First-principles data

[r²SCAN] GaCdAgTe₃ (space group C222₁): net spin moment = 0.00 Bohr magnetons per atom
[r²SCAN] NbMgLa₂O₆ (space group P2₁/c), Cl interstitial defect (Clᵢ): change in total magnetic moment of the cell on adding one Cl atom = -3 Bohr magnetons
[r²SCAN] Ni₂Fe₅ (space group C2/m): shear modulus μ = 78 GPa, modulus of elasticity = 205 GPa
[r²SCAN] FeIn₈P₇F₄₈ (space group P1): K0 = 13 GPa
[B3LYP] KCd₁₁C₁₂N₂₄ (space group C2/m): calculated E_gap = 0.00 eV
[r²SCAN+rVV10] MnPr₂N₃ (space group Immm) (remark: 4f levels left out): calculated E_gap = 0.00 eV
[r²SCAN] Ca₁₂Ti₁₁SiB₂₄O₇₂ (space group P-1): net spin moment = 0.00 Bohr magnetons per atom
[r²SCAN] Ni₄GeB (space group P2₁/m): formation enthalpy = -0.22 eV atom⁻¹
[r²SCAN] Hf₂NiN₂ (space group I4/mmm): shear modulus μ = 152 GPa, modulus of elasticity = 382 GPa
[r²SCAN+U] MnHg₁₅Cu₃₂O₆₄ (space group I-4) (remark: the magnetic order is undecided): net spin moment = 0.04 Bohr magnetons per atom
[r²SCAN] BiAlInAs (space group I2₁2₁2₁): formation enthalpy = -0.22 eV atom⁻¹
[r²SCAN] Sn₂TiO₄ (space group P4₂/mbc): energy of the self-trapped electron level below the conduction band edge = 0.98 eV, electron self-trapping energy = 0.31 eV
[the study of a defect (r²SCAN, against HSE06's band edges)] TiZr₂O₆ (space group P4₂/mnm), Zr-site Fe (Fe_Zr): formation energy of the defect with the Fermi level at mid-gap, under growth conditions that favour it = 0.37 eV
[r²SCAN+rVV10] ZnTl₂F₄ (space group I4/mmm): calculated E_gap = 3.87 eV
[r²SCANh] CaCuO2 (space group P4/mmm): net spin moment = 0.00 Bohr magnetons per atom
[RPBE] (10-10) Ni₂Co₃Y surface (space group P6/mmm): C adsorption energy (RPBE) = 1.39 eV
[r²SCAN] Sn₇Co₂Ca₃ (space group Cmmm) (remark: the magnetic order is undecided): maximum local magnetic moment = 0.71 Bohr magnetons, magnetic polarization J = 0.00 T, Fermi-level spin polarization magnitude = 0.00 %, energy by which FM order is favored over the best competing order = -4 meV per magnetic atom
[PBEsol] Ca3TlN (space group Pm-3m): volume = 23.2 Å³ per atom
[the study of doping limits (r²SCAN, against HSE06's band edges)] Na₂GeSe₃ (space group P2₁/c): n-type Fermi-level pinning position below the conduction band edge = 0.81 eV
[r²SCAN] SnGa₂Mn₅ (space group I4/mmm) (remark: the magnetic order is undecided): net spin moment = 0.00 Bohr magnetons per atom
[HSE06+D3] AlCuGeTe₄ (space group I-4): volume = 27.7 Å³ per atom
[HSE06] O'3-NiNaO₂: volume = 9.8 Å³ per atom [lab value: volume 9.98 Å³/atom (diffraction)]
[HSE06] Sn₂Ca₂O₅Cl₂ (space group I4/mmm): calculated E_gap = 3.35 eV
[r²SCAN+U+rVV10] V₂GdO₄ (space group Fddd): net spin moment = 0.00 Bohr magnetons per atom